{"compound": "Ra2FrSbBr2", "space_group": "P6_3/mmc, hexagonal", "method": "r2SCAN+rVV10", "average volume per atom [Å^3/atom]": 46.9}
{"compound": "Cs2Zn3SnAs4", "space_group": "P42/mcm", "method": "r2SCAN+rVV10", "average volume per atom [Å^3/atom]": 26.6}
{"compound": "AuCsBrCl2", "space_group": "I4/mmm, tetragonal", "method": "DFT-r2SCAN", "mass density [g/cm3]": 4.94, "E_compound − E_competing phases [meV per atom]": 13, "cohesive energy [eV/atom]": 2.79}
{"compound": "NaAgTiF6", "space_group": "P-31c", "system": "compare: mixture", "method": "PBEsol against the same mixture", "PBEsol decomposition energy ΔE_decomp (compound minus competing-phase mixture) [meV per atom]": 30}
{"compound": "Tl4BaTe3", "space_group": "P4/ncc", "method": "r2SCAN+rVV10", "modulus of rigidity (G) [GPa]": 12, "Young's modulus of elasticity [GPa]": 30}
{"compound": "ArNi2O4", "space_group": "R-3m, rhombohedral", "method": "r2SCAN+rVV10", "mass density [g/cm3]": 3.63, "cohesive energy [eV/atom]": 3.81}
{"compound": "RuRbO2", "space_group": "I-42d, tetragonal", "method": "DFT-r2SCAN", "net magnetic moment μ [μ_B/atom]": 0.00}
{"compound": "PbCsIO6", "space_group": "P312, trigonal", "method": "r2SCAN+rVV10", "modulus of rigidity (G) [GPa]": 19, "Young's modulus of elasticity [GPa]": 51}
{"compound": "C6H8S3", "space_group": "C2, monoclinic", "method": "r2SCAN+D4", "mass density [g/cm3]": 1.43, "E_compound − E_competing phases [meV per atom]": 153}
{"compound": "molybdic anhydride", "space_group": "Ama2, orthorhombic", "method": "r2SCAN+rVV10", "average volume per atom [Å^3/atom]": 12.4, "lab value": "MoO3 (Pnma): volume = 12.69 Å³/atom (diffraction)"}
{"compound": "K4YAc6Cl25", "space_group": "Pm", "method": "HSEsol", "calculated band gap [eV]": 5.13}
{"compound": "Fe2ZnGaAl4", "space_group": "Pnnm", "method": "DFT-r2SCAN", "remark": "the magnetic order is undecided", "site magnetic moment (max.) [Bohr magnetons]": 1.11, "saturation magnetisation μ_0M_s [T]": 0.00, "magnitude of the spin polarisation of the Fermi-level density of states [%]": 0.0, "energy of the lowest non-ferromagnetic order relative to the ferromagnetic state [meV per magnetic atom]": -2}